TPSS run on HfTi2GeO8 (Cmm2) finished: calculated max. energy gap near EF = 1.759 eV, calculated occupied-unoccupied gap = 1.759 eV
DFT-HSE06 run on triclinic indium aluminum arsenide (InAlAs2) (P1), neutral missing indium atom (site 2 of 3), 24 atoms/cell finished: calculated max. energy gap near EF = 1.029 eV, calculated occupied-unoccupied gap = 0.000 eV
r²SCANh run on Al3InN4 (P-43m), neutral In vacancy, 32-atom cell finished: calculated max. energy gap near EF = 1.425 eV, calculated occupied-unoccupied gap = 1.393 eV, net spin magnetization integrated over the cell = 3 μ_B, highest spin magnetic moment among all atomic sites = 0.489 μ_B
DFT-HSE06 run on zinc-blende AlP (F-43m), Te substituting for P, 1 in 16 finished: calculated max. energy gap near EF = 1.822 eV, calculated occupied-unoccupied gap = 0.000 eV; vs expt.: undoped AlP (F-43m): band gap = 2.45 eV (300 K, indirect absorption edge)
DFT-HSE06 run on BiSbSeTe2, zinc incorporated on the antimony sublattice in a sheet, 14.3% Zn doping finished: calculated max. energy gap near EF = 1.061 eV, calculated occupied-unoccupied gap = 0.092 eV, highest spin magnetic moment among all atomic sites = 0.040 μ_B
PBE+D3 run on monoclinic AlBN2 (Cm), zinc incorporated on the boron sublattice (site 3 of 3), 16.7% Zn doping finished: calculated max. energy gap near EF = 3.027 eV, calculated occupied-unoccupied gap = 0.000 eV
DFT-PBEsol run on β-Si3N4 (P63/m) finished: calculated max. energy gap near EF = 4.022 eV, calculated occupied-unoccupied gap = 4.022 eV; vs expt.: Si3N4 (amorphous): band gap = 5.0 eV (298 K)
DFT-PBE run on ilmenite-type ZnSnO3 (R-3) finished: calculated max. energy gap near EF = 1.275 eV, calculated occupied-unoccupied gap = 1.275 eV; vs expt.: band gap = 3.7 eV (powder, optical absorption)
DFT-PBE run on cubic copper tantalum selenide (Cu3TaSe4) (P-43m), tellurium incorporated on the selenium sublattice, 1 in every 16 substituted finished: calculated max. energy gap near EF = 1.500 eV, calculated occupied-unoccupied gap = 1.500 eV; vs expt.: undoped Cu3TaSe4 (P-43m): band gap = 2.43 eV (powder, optical absorption)
DFT-HSE06 run on LuScSi2O7 (C2), P substituting for O (site 3 of 4), 1 in 21 finished: calculated max. energy gap near EF = 2.817 eV, calculated occupied-unoccupied gap = 2.192 eV, net spin magnetization integrated over the cell = 1 μ_B, highest spin magnetic moment among all atomic sites = 0.320 μ_B
HSEsol run on hexagonal scandium silver oxide (ScAgO2) (P63/mmc) finished: calculated max. energy gap near EF = 3.472 eV, calculated occupied-unoccupied gap = 3.472 eV; vs expt.: ScAgO2 (R-3m): optical gap = 3.8 eV (powder, diffuse reflectance)
HSE06@PBE run on rhombohedral GeSi3 (R3m), neutral missing silicon atom (site 3 of 6), 32 atoms/cell (remark: doubtful: the cell, or its vacuum, may be too small for this result) finished: calculated max. energy gap near EF = 0.536 eV, calculated occupied-unoccupied gap = 0.536 eV
DFT-PBEsol run on trigonal magnesium cadmium zinc oxide (Mg2CdZnO4) (P3m1), neutral missing magnesium atom (site 2 of 2), 32 atoms/cell finished: calculated max. energy gap near EF = 0.871 eV, calculated occupied-unoccupied gap = 0.000 eV
DFT-PBEsol run on monoclinic calcium vanadium oxide (CaV2O6) (C2/m), neutral hydrogen interstitial defect, 27 atoms/cell finished: calculated max. energy gap near EF = 2.572 eV, calculated occupied-unoccupied gap = 0.161 eV
PBE0@PBE run on monoclinic indium aluminum oxide (InAlO3) (C2/m), neutral antisite indium on the aluminum sublattice, 30 atoms/cell finished: calculated max. energy gap near EF = 4.793 eV, calculated occupied-unoccupied gap = 4.793 eV
DFT-r2SCAN run on Bi2Sb2Se3Te3 (R3m), Br substituting for Te (site 2 of 3), 1 in 12 finished: calculated max. energy gap near EF = 0.373 eV, calculated occupied-unoccupied gap = 0.000 eV
PBE0@PBE run on defect chalcopyrite ZnGa2Te4, neutral missing gallium atom (site 2 of 2), 35 atoms/cell finished: calculated max. energy gap near EF = 1.530 eV, calculated occupied-unoccupied gap = 1.530 eV, net spin magnetization integrated over the cell = 1 μ_B, highest spin magnetic moment among all atomic sites = 0.192 μ_B; vs expt.: undoped ZnGa2Te4 (defect chalcopyrite, I-4): band gap = 1.35 eV (298 K, structure assignment uncertain)
HSE06@PBE run on cubic C (Fd-3m), substitutional oxygen, 1 in every 54 substituted finished: calculated max. energy gap near EF = 1.658 eV, calculated occupied-unoccupied gap = 1.414 eV; vs expt.: undoped C (diamond, Fd-3m): band gap = 5.5 eV
DFT (LDA) run on monoclinic NaYC2O6 (C2) finished: calculated max. energy gap near EF = 4.436 eV, calculated occupied-unoccupied gap = 4.436 eV
DFT-HSE06 run on tetragonal Mg2AlN2I (I-4m2), cobalt incorporated on the magnesium sublattice (4-fold site), 1 in every 10 substituted finished: calculated max. energy gap near EF = 2.504 eV, calculated occupied-unoccupied gap = 2.504 eV, net spin magnetization integrated over the cell = 3 μ_B, highest spin magnetic moment among all atomic sites = 2.575 μ_B
r²SCANh run on trigonal Mo4S5Se3 (P3m1) finished: calculated max. energy gap near EF = 0.963 eV, calculated occupied-unoccupied gap = 0.963 eV
DFT-PBEsol run on cubic magnesium zinc aluminum oxide (MgZnAl4O8) (F-43m), neutral missing oxygen atom (next to 3 Al and 1 Mg), 28 atoms/cell finished: calculated max. energy gap near EF = 2.367 eV, calculated occupied-unoccupied gap = 2.367 eV
GLLB-SC run on trigonal cadmium mercury telluride (Cd5HgTe6) (P3m1) finished: calculated max. energy gap near EF = 0.938 eV, calculated occupied-unoccupied gap = 0.938 eV
HSE06@PBE run on trigonal gallium aluminum nitride (Ga5AlN6) (P3m1), phosphorus incorporated on the nitrogen sublattice (site 5 of 6), 1 in every 24 substituted finished: calculated max. energy gap near EF = 2.614 eV, calculated occupied-unoccupied gap = 2.614 eV